* BaSiO3 (R-3m, #166): SevenNet-0 (machine-learned potential) incompressibility 124 GPa
* Pd2GeO6 (C2/m, #12), two-dimensional crystal, 1-layer slab: HSEsol electron affinity χ 6.2 eV
* Ag2BiAlS4 (Pmn21), P substituting for S (site 1 of 3), 12.5% P: r²SCAN calculated width of the largest electronic gap close to E_F 1.234 eV, calculated HOMO-LUMO gap 0.000 eV
* alpha-GaTe: r²SCAN+D3(BJ) lattice parameter a 17.61 Å, unit-cell edge length b 4.088 Å, lattice parameter c 10.59 Å, interaxial angle β in the conventional cell 105.7 degrees [experiment: a = 17.404, b = 4.077, c = 10.456 Å (on the paper's own axes)]
* CrSiTe3 (R-3, #148), two-dimensional crystal, 1-layer slab: r²SCAN+D3(BJ) E_vac − E_VBM 5.2 eV
* Sr3VSi2O8 (P-3m1), neutral V-on-Si antisite, 42-atom cell, from the pure elements: HSE06 (remark: doubtful: it includes the strain energy of another functional's geometry) formation energy 1.9 eV
* NiPt5, (010) slab, ~12 Å thick, outermost Pt replaced by Cu: HSE06 net magnetic moment μ 0.3 Bohr magnetons per atom
* TlAgO2(11-20) slab (R-3m, #166), 6.9 Å thin film: PBEsol electron affinity χ 5.3 eV
* Cr2MnO8, two-dimensional crystal: PBEsol electron affinity χ 7.2 eV
* AlAuCa (P4/nmm, #129): r²SCAN+SOC DOS within ~0.2 eV of E_F 0.478 states/eV per atom
* Sn2SrCs2Se4 (C2/m, #12), neutral antisite tin on the selenium sublattice (7-fold site), simulation box of 27 atoms: MS0 calculated width of the largest electronic gap close to E_F 0.369 eV, calculated HOMO-LUMO gap 0.369 eV
* LaYO3 (R-3), Zr substituting for Y, 1 in 6: PBEsol net spin magnetisation per cell 0.955 Bohr magnetons, maximum local spin moment 0.074 Bohr magnetons